DFT results

intermetallic FeIr₂Rh (Pmm2), (110) facet, 4.3 Å thick film
functional: optB88-vdW
remark: not the ground state
work function: 5.10 eV

Chevrel-phase SrMo₆S₈
functional: DFT (r2SCAN)
lattice constant a: 9.289 Å
lattice constant c: 11.61 Å
measured: a = 9.23, c = 11.47 Å (rhombohedral, hexagonal axes)

magnesium zinc hafnium nitride Mg₃ZnHf₄N₈ (C2)
functional: DFT (PBEsol)
remark: doubtful: it relaxed to a cell whose proportions differ from the given one's by over 8%
mean electron effective mass: 0.68 m_e

intermetallic La₂Pt₄PdGa₃ (C222), Pb-on-Ga substitution (PbGa) (8-fold site), 1 of 9 replaced
functional: PET-OMAD-S (machine-learned potential)
substitution energy: 0.64 eV

intermetallic Sr₅Pd₂In (Fmmm), Ca-on-Sr substitution (CaSr) (3-fold site), 1 of 20 replaced
functional: DFT (r2SCAN)
substitution energy: -0.02 eV

calcium oxide CaO₂ (Immm), (001) facet, 6.8 Å thick film
functional: DFT (LDA)
calculated smallest direct gap: 1.856 eV

Mg3WN4 (C2/m)
functional: B3PW91
calculated band gap: 3.37 eV

Pd (R3̄m)
functional: EAM (force field)
volume: 14.7 Å³/atom
measured: Pd (Fm-3m): volume = 14.71 Å³/atom (diffraction)

YAgSeTe (C2/m)
functional: DFT (r2SCAN)
calculated band gap: 1.93 eV

Ge₃Si₂C₃ (Fmm2), neutral Ge on the Si site (GeSi), 64-atom simulation cell, with respect to the elemental phases
functional: MACE-MPA-0 (machine-learned potential)
formation energy: 0.71 eV

indium gallium aluminum arsenide InGa₄Al₂As₇ (R3m), neutral As vacancy (VAs) (site 2 of 7), 42-atom simulation cell
functional: HSEsol
calculated gap between filled and empty levels: 0.000 eV
net spin moment of the cell: 1 μB
largest spin moment on one atom: 0.077 μB

CaMgNi2In4 (Amm2)
functional: r2SCAN+rVV10
remark: doubtful: it includes the strain energy of another functional's geometry
formation energy: -0.31 eV/atom

intermetallic TiPd₇Cu₄ (P3̄m1), (101̄0) facet, 7.4 Å thick film
functional: DFT (r2SCAN)
calculated band gap: 0.00 eV

MgNi₂AsO₆ (R3), Si-on-As substitution (SiAs), 1 of 4 replaced
functional: hybrid DFT (HSE06)
net spin moment of the cell: 11 μB
largest spin moment on one atom: 1.715 μB

zirconium sulfide ZrS₃ (P2₁/m), Fe-on-S substitution (FeS) (site 1 of 3), 2.78% Fe-doped
functional: r2SCAN+rVV10
net spin moment of the cell: 2 μB
largest spin moment on one atom: 2.583 μB

intermetallic BaCaMgZn (F4̄3m), neutral Mg on the Ca site (MgCa), 32-atom simulation cell, with respect to the elemental phases
functional: DFT (PBEsol)
formation energy: 0.36 eV